DFT results

Formula  Symmetry  Case  Theory  Remark  Result  measured
CdSnAs₂  P4̄m2, No. 115  -  BEEF-vdW  -  calculated HOMO-LUMO gap 0.000 eV  -
GeC  P2/m, No. 10  neutral Ge vacancy (site 2 of 2), 32 atoms per supercell  r²SCAN+D3(BJ)  -  calculated HOMO-LUMO gap 0.124 eV  -
Sc7AlN8  Pmmm  -  LDA  -  calculated HOMO-LUMO gap 0.024 eV  -
In₃Al₃P₂Sb₄  P1, No. 1  neutral Al antisite on the In site (next to 4 Sb), 24 atoms per supercell  PBEsol  -  calculated HOMO-LUMO gap 0.146 eV  -
ordered Ge₀.₀₆₂₅Si₀.₉₃₇₅  Pmm2, No. 25  neutral Si vacancy (site 7 of 11), 32 atoms per supercell  EV93  -  calculated HOMO-LUMO gap 0.000 eV  -
Hf2ZrPd4Si4  C2/m  neutral Si interstitial, 33-atom cell  OFR2  -  calculated HOMO-LUMO gap 0.000 eV  -
BiAsSe₃  R3m, No. 160  Ni at the As position, substituted fraction x = 1/7  LDA  doubtful: the moment doesn't fit the electron count, so bands are partly filled on this k-mesh  calculated HOMO-LUMO gap 0.000 eV  -
SbSe  C2/m, No. 12  -  HSE06+D3(BJ)  -  calculated HOMO-LUMO gap 0.000 eV  -
Cu₃Nb₂O₈  P1̄, No. 2  -  HSE06  not the ground state  calculated HOMO-LUMO gap 2.872 eV; largest on-site spin moment 0.761 μB  ordered moment = 0.89 μB (triclinic, polar helicoidal magnetic phase, powder, for Cu, 1.6 K)
Ba₂NH  R3m, No. 160  neutral H self-interstitial, 28 atoms per supercell  DD-PBE0  -  calculated HOMO-LUMO gap 0.000 eV  -
zinc-blende ZnTe  -  Mo at the Zn position, substituted fraction x = 1/16  HISS  -  calculated HOMO-LUMO gap 2.189 eV  -
2H-YCuO₂  -  Br at the O position, substituted fraction x = 1/16  GW (G0W0 from r²SCAN)  -  calculated HOMO-LUMO gap 1.180 eV  -
Be2CuGaSe4  I-42m  Co substituting for Cu, 1 in 4  MS-PBEl  -  calculated HOMO-LUMO gap 0.680 eV  -
Zn4SSe2Te  R3m  O substituting for S, 1 in 4  MS0  -  calculated HOMO-LUMO gap 0.000 eV  -
Y₄CSn₂  I4/mmm, No. 139  -  HSE06  -  calculated HOMO-LUMO gap 0.000 eV  -
MgHg2ZnTe4  R3m  -  rMS-RPBEl  -  calculated HOMO-LUMO gap 0.061 eV  -
6H-SiC  P63mc  Cd substituting for Si (site 3 of 3), 1 in 24  r²SCANh  -  calculated HOMO-LUMO gap 0.000 eV  -
sanmartinite (ZnWO₄)  -  Ti at the W position, substituted fraction x = 1/4  HSE06  -  calculated HOMO-LUMO gap 2.255 eV; M_tot per cell 2 μB; largest on-site spin moment 0.843 μB  -
TiMn₂S₆  P3̄m1, No. 164  neutral Ti antisite on the Mn site, 36 atoms per supercell  r2SCAN  -  calculated HOMO-LUMO gap 0.135 eV  -
Hf₂TiInN  P4/mmm, No. 123  neutral Ti antisite on the In site, 30 atoms per supercell  r2SCAN  -  calculated HOMO-LUMO gap 0.000 eV  -
Cs₄FeO₃  P1̄, No. 2  neutral O self-interstitial, 32 atoms per supercell  evGW0@r²SCAN  -  calculated HOMO-LUMO gap 1.568 eV  -
Rb₃SbF₆  R3, No. 146  Sn at the Sb position, substituted fraction x = 1/4  HSE06  -  calculated HOMO-LUMO gap 1.522 eV; M_tot per cell 1 μB; largest on-site spin moment 0.445 μB  -
Mn₂CoAl  F4̄3m, No. 216  Sb at the Al position, doped with 6.25% antimony  PBEsol  doubtful  calculated HOMO-LUMO gap 0.000 eV  -
In₇P₆Sb  R3m, No. 160  neutral P self-interstitial, 42 atoms per supercell  HSE06  -  calculated HOMO-LUMO gap 0.000 eV  -